Computed values

RbK2AgO2 [I4/mmm] by GGA-PBEsol -> static k value 10.3
In4Se3S3 [Cm] by r²SCAN+D3(BJ)-ATM -> average volume per atom 24.7 Å³/atom
ZrS2 [R-3m], +3% biaxial strain in the (0001) plane, other dimensions held by SG4 -> theoretical electronic band gap 0.91 eV; vs experiment: unstrained ZrS2 (phase not stated): band gap = 1.68 eV (single crystal, 298 K, indirect, E perpendicular to c, optical transmission)
CdBePH [P3m1] by PET-OMAD-S (machine-learned potential) -> bulk modulus 59 GPa
TiSn2S3Se3 [R3] by rVV10 (remark: doubtful: the gap is so narrow that the bands may be crossed or inverted) -> theoretical electronic band gap 0.02 eV
Al5P4Sb [I-4], -3% biaxial strain in the (001) plane by GFN1-xTB (tight binding) -> ΔE vs. the undeformed cell 12.86 meV atom⁻¹, half-trace of the in-plane stress tensor (compression negative) -3.285 GPa
ZrPd4Pt4 [Cm] by AM05 (remark: doubtful: it includes the strain energy of another functional's geometry) -> ΔE_mix vs. I4/mmm ZrPt8 and I4/mmm ZrPd8 -19.41 meV atom⁻¹
TaW2C2 [Immm] by r²SCAN+D3(BJ) -> enthalpy of formation -0.22 eV per atom
Pt3Zn2Sb [P-3m1] by r²SCAN+SOC -> enthalpy of formation -0.31 eV per atom
θ-MnN, -3% [110] uniaxial strain by r²SCAN+rVV10 -> average volume per atom 9.0 Å³/atom
TaSiTe [P4/nmm] by r²SCAN+D3(BJ) -> unit-cell edge length a 3.509 Å, cell length c 10.13 Å, crystal density 8.964 g/cm^3, mean NN distance 2.660 Å, mean separation ⟨d⟩ between tantalum and its 8 closest neighbors 2.749 Å
TaIrCuAl [F-43m] by mBEEF -> average volume per atom 14.2 Å³/atom
Co3Zn [P-6m2] by GGA-PBEsol -> frequency of the lowest Γ-point optical mode (negative values denote imaginary frequencies) 97.17 cm-1
NbPtAg4 [F-43m] by r²SCAN-L -> density of states N(E) averaged over approximately EF ± 0.2 eV 0.755 states/eV per atom
Al2Sn2Se3S [Fmm2], -4.5% uniaxial strain along [010], other dimensions held by r²SCAN -> mean NN distance 2.470 Å, minimum first-shell distance around Se 2.396 Å, longest Se bond length in the first coordination shell 2.420 Å
Na8SeO3 [Pm-3m] by r²SCAN (remark: doubtful: two programs disagree under PBEsol) -> reciprocal of the direction-averaged inverse hole effective mass 1.953 m₀
Ti3Pd5 [P4/mmm], +1.5% biaxial strain in the (001) plane by r²SCAN -> lattice strain perpendicular to the (001) planes -1.367 %
ZnTi [P-6m2] by r²SCAN+rVV10 -> theoretical electronic band gap 0.00 eV
In2PAs [C2/m] by r²SCAN -> enthalpy of formation -0.24 eV per atom
MgScZr2N [P4/mmm] by PET-MAD-S 1.6 (machine-learned potential) -> bulk modulus 122 GPa
Ag2Sn [Cmcm] by SevenNet-0 (machine-learned potential) (remark: doubtful: it relaxed to a cell whose proportions differ from the given one's by over 8%) -> largest normal-mode wavenumber at the simulation cell's Brillouin-zone center 122.1 cm-1
Ni6GaAs [P4/mmm] by PBEsol+DMFT -> theoretical electronic band gap 0.00 eV
SiBr2Cl [C2/m] by rVV10 -> average volume per atom 31.3 Å³/atom
rocksalt CaO [Fm-3m] by GGA-PBEsol -> unit-cell edge length a 4.776 Å, crystal density 3.419 g/cm^3, mean NN distance 2.388 Å, mean separation ⟨d⟩ between calcium and its 6 closest neighbors 2.388 Å; vs experiment: a = 4.81 Å (powder, X-ray diffraction), density = 3.34 g/cm³ (cubic, 298 K)